First-principles data

Task: estimate the GGA-PBE result for tin replacing antimony (SnSb) in cuprostibite (dicopper antimonide) (with 12.5% tin).
Answer: electronic DOS in a window of about ±0.4 eV centered on the Fermi energy 0.308 states/eV per atom

Task: estimate the GGA-PBE result for TiSnTe₄ (110) (Imma, No. 74) (11.4 Å thin film).
Answer: work function 4.7 eV

Task: estimate the GGA-PBE result for cubic ceria.
Answer: volume 14 A^3/atom
In the lab, it shows a volume of 13.18 Å³/atom (298 K, diffraction).

Task: estimate the LDA result for a nanosheet of Sc₄SeS₅ (remark: doubtful: it includes the strain energy of another functional's geometry).
Answer: formation energy -1.9 eV per atom

Task: estimate the GGA-PBEsol result for SnGe2N4 (P21/m).
Answer: GH 55.80 GPa, E_Hill 150.0 GPa, Poisson's ratio νH in the Hill approximation 0.344, estimated Vickers hardness (empirical correlation) 8.426 GPa and polycrystalline longitudinal elastic wave velocity vl 6.513 km/s

Task: estimate the LAK result for a neutral vacant aluminum site (VAl) in scandium aluminate (ScAlO₃) (R3c, No. 161) (40-atom host supercell).
Answer: total magnetization of the cell 3 Bohr magnetons and maximum local spin moment 0.442 Bohr magnetons

Q: What does PET-MAD-S 1.6 (machine-learned potential) give for TaNb₃N₄ (100) (Imm2, No. 44) (7.4 Å thin film)?
A: The surface energy per unit area is 2.6 J/m^2.

Task: estimate the GGA-PBE result for Hf₂ZrCN₂ (P3̄m1, No. 164).
Answer: electronic DOS in a window of about ±0.2 eV centered on the Fermi energy 0.264 states/eV per atom

Task: estimate the r²SCAN result for GeCr2SiTe6 (R3).
Answer: harmonic average of the effective mass of holes over crystal directions 0.524 m_0 and maximum local spin moment 2.999 Bohr magnetons

Q: What does LDA give for NiFe (101̄0) (R3̄m, No. 166) (4.4 Å thin film)?
A: The net spin moment is 1.8 μB/atom.

Task: estimate the r²SCAN result for Hf5ZrSi2O16 (I-4m2).
Answer: conduction-band effective mass 2.37 m_0

Task: estimate the GGA-PBEsol result for phosphorus replacing carbon (PC) in 2H-silicon carbide (P6₃mc, No. 186) ((0001)-oriented, in-plane biaxial strain of -0.75%, 1 of 18 sites doped).
Answer: lattice parameter a 3.052 angstrom, c-axis length 5.137 angstrom, average distance from the dopant site to its 4 nearest neighbors 2.150 angstrom and relative change in volume per atom 1.627 %

Task: estimate the GGA-PBEsol result for Ti₂TaNbC₄ (Cm, No. 8).
Answer: electronic DOS in a window of about ±0.4 eV centered on the Fermi energy 0.297 states/eV per atom

Task: estimate the GGA-PBEsol result for CsCd₄P₃ (112̄0) (R3̄m, No. 166) (4.3 Å thin film).
Answer: surface energy per unit area 0.4 J/m^2

Q: What does GGA-PBEsol give for silver replacing copper (AgCu) (site 1 of 5) in NiCu₉ (P6̄m2, No. 187) (with 11.1% silver)?
A: The electronic DOS in a window of about ±0.4 eV centered on the Fermi energy is 0.464 states/eV per atom, the total magnetization of the cell is 0.085 Bohr magnetons and the maximum local spin moment is 0.097 Bohr magnetons.

Task: estimate the GGA-PBEsol result for CdMgSSe (112̄0) (R3m, No. 160) (6.2 Å thin film).
Answer: ionization energy 5.9 eV

Task: estimate the MACE-MPA-0 (machine-learned potential) result for the (001) surface of MoP4 (C2/c) (8.1 Å film).
Answer: surface energy per unit area 0.9 J/m^2

Q: What does PBE+D3(BJ) give for Cl substituting for S in WS2 (P63/mmc) (1 in 16) (remark: doubtful)?
A: The total magnetization of the cell is 0.135 Bohr magnetons and the maximum local spin moment is 0.028 Bohr magnetons.

Task: estimate the GGA-PBE result for CoAg (112̄0) (P6̄m2, No. 187) (5.4 Å thin film).
Answer: surface energy per unit area 1.0 J/m^2

Task: estimate the GGA-PBEsol result for a nanosheet of HfTeS₂.
Answer: electronic DOS in a window of about ±0.4 eV centered on the Fermi energy 0.104 states/eV per atom

Q: What does GGA-PBE give for AlGaAs₂ (110) (P4/mmm, No. 123) (8.0 Å thin film)?
A: The surface energy per unit area is 0.4 J/m^2.

Q: What does optB88-vdW give for Hf₃Nb₂C₅ (R3̄m, No. 166) (remark: doubtful: it includes the strain energy of another functional's geometry)?
A: The formation energy is -1.0 eV per atom.

Q: What does HSE give for Sn₂STe (112̄0) (R3̄m, No. 166) (8.5 Å thin film)?
A: The computed band gap Eg is 1.1 eV.

Task: estimate the GGA-PBEsol result for karrooite (magnesium dititanate) (remark: doubtful: it includes the strain energy of another functional's geometry).
Answer: formation energy -3.1 eV per atom
In experiments on it, the formation enthalpy is -2509 kJ/mol (298 K, NIST-JANAF thermochemical tables).

Q: What does HSE give for Al₅P₂As₃ (100) (I4̄m2, No. 119) (4.0 Å thin film)?
A: The computed band gap Eg is 2.8 eV.

Task: estimate the LDA result for SnGe₂SeTe₂ (112̄0) (P3m1, No. 156) (4.2 Å thin film).
Answer: electron affinity (EA) 4.2 eV

Q: What does r²SCAN give for a neutral vacant hafnium site (VHf) in ZrTiHf₂C₂N₂ (P4/mmm, No. 123) (32-atom host supercell)?
A: The average displacement of first-nearest-neighbor atoms away from the defect site is 0.064 angstrom and the greatest distance moved by any host atom is 0.157 angstrom.

Q: What does GGA-PBE give for NiCu₃ (112̄0) (R3̄m, No. 166) (3.7 Å thin film)?
A: The electronic DOS in a window of about ±0.2 eV centered on the Fermi energy is 0.605 states/eV per atom, the spin polarisation near the Fermi level is -38.45 % and the maximum local spin moment is 0.633 Bohr magnetons.

Q: What does revPBE give for Mg₆SeTe₅ (101̄0) (P3̄m1, No. 164) (7.1 Å thin film)?
A: The electron affinity (EA) is 2.8 eV.

Q: What does GGA-PBEsol give for Al₄InAs₃Sb₂ (Cm, No. 8)?
A: The E_mix (ref. In₅As₃Sb₂ and Al₅As₃Sb₂, both Cm) is 8.558 meV atom⁻¹ and the harmonic average of the effective mass of holes over crystal directions is 0.165 m_0.

Q: What does SevenNet-l3i5 (machine-learned potential) give for the (001) surface of AuCuSn2 (Pnnm) (6.4 Å film)?
A: The surface energy per unit area is 0.6 J/m^2.

Q: What does GGA-PBE give for a neutral vacant selenium site (VSe) (site 2 of 4) in Cd₃ZnSe₄ (P3m1, No. 156) (32-atom host supercell)?
A: The average displacement of first-nearest-neighbor atoms away from the defect site is -0.020 angstrom and the greatest distance moved by any host atom is 0.940 angstrom.